Simulation summary

1. SrTi2H6 [P-1]: r2SCAN volume 11.2 Å³/atom
2. NaThTaO5 [P4/nmm]: r²SCANh computed least direct gap 5.90 eV, computed band gap with spin-orbit coupling 5.82 eV, density 6.28 g/cm³, energy above competing phases 113 meV/atom
3. CuSe4S2Br2 [P-1], (011) face: r²SCAN+rVV10 ionization energy 6.02 eV
4. BaSr5As3 [P1]: r2SCAN largest atomic moment 0.20 μB, magnetisation 0.00 T, lead of parallel spins over the best other order -59 meV per magnetic atom
5. LiTaNb2N4 [Pmma], (211) face: r2SCAN surface energy 2.16 J/m2
6. wolframite-type MnMoO4: r2SCAN volume 11.2 Å³/atom; vs observed: MnMoO4 (C2/m): volume 14.23 Å³/atom (diffraction)
7. Mn2Si3O8 [P-4]: HSE06 computed least direct gap 2.89 eV
8. BiCd2Mn2InTe4 [Imm2]: r²SCAN+rVV10 volume 33.7 Å³/atom
9. Ca3P2 [Pnma]: r2SCAN net moment 0.00 μB/atom
10. CuInTc2O6 [R3]: r²SCAN+U bulk modulus 200 GPa
11. La2V2Ge3 [Cmcm]: r2SCAN largest atomic moment 1.43 μB, magnetisation 0.00 T, size of the spin polarisation at Fermi level 0.00 %
12. 2Ha-TaSe2, without spin polarization: r²SCAN+rVV10 density 8.38 g/cm³, cohesive energy 5.51 eV/atom, states at Fermi level 0.856 per eV per atom; vs observed: TaSe2 (2H, P63/mmc): density 8.66 g/cm³
13. Ba3Ru2P4 [C2/m]: r2SCAN net moment 0.00 μB/atom
14. BaMnRuH6 [Cc]: r2SCAN net moment 0.00 μB/atom
15. Sr2FeAlO5 [Ima2]: r²SCAN+U mass that the first step gives off as O2 2.1 %
16. La3Ni4 [Cmcm], (010) surface, no spin: r2SCAN surface energy 0.89 J/m2
17. NaFe2SbO6 [Pbcm], (011) face: r²SCAN+U surface energy 0.98 J/m2
18. Ca2Bi2(PO4)3Cl [P1]: r²SCAN+rVV10 bulk modulus 51 GPa
19. Sr2FeCo2NiP4 [P-4m2], double counting: fixed, bands: r2scan, kelvin: 600: r²SCAN+DMFT at 600 K with a fixed double counting magnetic ions' share of the states at the poorer edge of the gap by DMFT, taken as 0 if there is no gap or a wide band sets it 0.00 %
20. TaNbC2 [R-3m]: r2SCAN mean linear thermal expansion at 300 K in the full quasi-harmonic approximation by r2SCAN 6.5 10⁻⁶/K, share of the positive part of the expansion at 300 K that modes with a negative Grüneisen parameter cancel, by r2SCAN 0.00 %
21. Sc8Ti10N21 [Cm]: r2SCAN energy of formation -1.86 eV/atom
22. Cu5RuO4 [P2/m]: r2SCAN volume 11.7 Å³/atom
23. SiP2ON4 [P21], without spin polarization: r²SCAN+rVV10 energy of formation -0.85 eV/atom
24. BaHfO2(O2) [P42/mmc]: r²SCAN+U density 8.02 g/cm³